Q: What does HSE06 give for VZn₂Ga [P4/mmm]?
A: The Debye temperature from elastic constants is 458.3 K.

Q: What does PBEsol give for ZnAlAsS [R3m]?
A: The Debye temperature from elastic constants is 368.2 K.

Q: What does SG4 give for In₂AlGaAs₂Sb₂ [Pm]?
A: The Debye temperature from elastic constants is 244.7 K.

Q: What does r2SCAN give for TiCuAl₂ [P4mm]?
A: The Debye temperature from elastic constants is 462.3 K.

Task: estimate the PBEsol result for CdZn4S3Se2 [R3m].
Answer: Debye temperature from elastic constants 284.5 K

Q: What does PBEsol give for NaCuS [P4/nmm]?
A: The Debye temperature from elastic constants is 348.9 K.

Task: estimate the PBEsol result for Ti₂NbSn [Ama2].
Answer: Debye temperature from elastic constants 279.6 K

Task: estimate the PBEsol result for YPtAs [P-6m2].
Answer: Debye temperature from elastic constants 267.6 K

Task: estimate the PBEsol result for Al₄N₃P [P3m1].
Answer: Debye temperature from elastic constants 700.0 K

Q: What does PBEsol give for Zn₅Se₄Te [R3m]?
A: The Debye temperature from elastic constants is 261.5 K.

Task: estimate the PBEsol result for Zn₇SeTe₆ [R3m].
Answer: Debye temperature from elastic constants 229.6 K

Task: estimate the PBEsol result for TiPd₂Sn [P4/mmm].
Answer: Debye temperature from elastic constants 260.0 K
As measured, TiPd2Sn (I4/mmm) has a Debye temperature of 237 K (polycrystal, calorimetric, low-temperature specific heat).